Calculated properties

Crystal & Space group & lab value & Functional & Remark & Energy of formation [eV per atom] \\
\hline
orthorhombic germanium monosulfide & - & formation enthalpy = -69 kJ/mol (298 K) & optB86b-vdW & - & -0.34 \\
Pd2ZrSn & Fm-3m & - & MACE-MPA-0 (a learned potential that was trained on PBE), at its own relaxed structure and not DFT's & - & -0.74 \\
AlBr$_{3}$ (aluminum bromide) & P2$_{1}$/c & formation enthalpy = -516 kJ/mol (298 K) & HSE06 hybrid DFT & it relaxed far from the starting structure & -1.25 \\
inverse Heusler Fe$_{2}$CoGa & - & - & r2SCAN meta-GGA & - & -0.12 \\
B2 ScAl & Pm$\bar{3}$m & - & HSE06+D3 & - & -0.51 \\
RbInS2 & C2/c & - & RPBE & - & -0.93 \\
SbO2 & Pna21 & formation enthalpy = -214 kcal/mol for Sb2O4 (orthorhombic, 298 K) & r2SCAN+D4 & - & -1.55 \\
IrSe$_{2}$ (iridium diselenide) & Pnma & - & r2SCAN meta-GGA & - & -0.41 \\
RbAuCl$_{4}$ (rubidium tetrachloroaurate) & C2/c & formation enthalpy = -614 kJ/mol, or -1.06 eV/atom (isoperibol solution calorimetry) & revTPSS & - & -0.93 \\
natrotantite (Na$_{2}$Ta$_{4}$O$_{11}$) & - & - & HSE06, corrected for spin-orbit coupling & - & -2.83 \\
D022 niobium trialuminide & - & - & HSE06 hybrid DFT & - & -0.53 \\
Ni$_{2}$TaAl & Fm$\bar{3}$m & - & PBE0 & - & -0.50 \\
BaCu$_{2}$GeS$_{4}$ & P3$_{1}$21 & - & rev-vdW-DF2 & - & -0.89 \\
Li$_{2}$GeO$_{3}$ (lithium metagermanate) & Cmc2$_{1}$ & - & r2SCAN+D4 & - & -2.16 \\
CuNb3O8 & P21/c & - & vdW-DF2 & - & -2.70 \\
α-diniobium carbide & Pnma & Nb2C (Mo2C type, hexagonal, P63/mmc): formation enthalpy = -190 kJ/mol, or -0.6564 eV/atom (298 K) & r2SCANh & - & -0.65 \\
orthorhombic SiP & Cmc21 & formation enthalpy = -61.9 kJ/mol (298 K) & r2SCAN-L & - & -0.16 \\
perovskite samarium chromite & - & - & vdW-DF2 & - & -3.10 \\
Nd$_{3}$Ni$_{13}$B$_{2}$ & P6/mmm & - & LAK & - & -0.25 \\
CoPS$_{3}$ (cobalt phosphorus trisulfide) & C2/m & - & BLYP & it relaxed far from the starting structure & -0.19 \\
vacancy-ordered double perovskite rubidium hexabromostannate & - & - & HSE06 hybrid DFT & - & -1.32 \\
β-potassium chromate & - & formation enthalpy = -1403.7 kJ/mol (298 K) & rev-vdW-DF2 & - & -2.17 \\
garnet-type Co$_{3}$Al$_{2}$Si$_{3}$O$_{12}$ & - & - & PBE0 & - & -2.55 \\
NiAs-type PtPb & - & formation enthalpy = -69 kJ/mol (give or take 0.034, by direct synthesis calorimetry) & revTPSS & - & -0.13 \\
Pb$_{2}$Nb$_{2}$O$_{3}$(SeO$_{3}$)$_{4}$ & C2/c & - & RPBE & - & -1.34 \\
RbBa$_{2}$P$_{5}$O$_{15}$ & Pc & - & optB86b-vdW & - & -2.58 \\
LaTi$_{2}$Al$_{20}$ & Fd$\bar{3}$m & - & HSE06+D3 & - & -0.28 \\
orthorhombic heptachromium tricarbide & - & formation enthalpy = -149.2 kJ/mol (298 K, adiabatic oxygen combustion calorimetry) & PBE+D3 & - & -0.15 \\
monoclinic gallium(III) sulfide & - & formation enthalpy = -122.8 kcal/mol (298 K) & HSEsol & - & -0.80 \\
rutile nickel fluoride & P4$_{2}$/mnm & formation enthalpy = -667 kJ/mol (298 K) & r2SCAN0 & - & -2.88 \\
tetragonal CsPb2Br5 & I4/mcm & - & RPBE & - & -1.17 \\
alpha-cesium antimony chloride & P321 & - & revPBE+D3 & - & -1.59 \\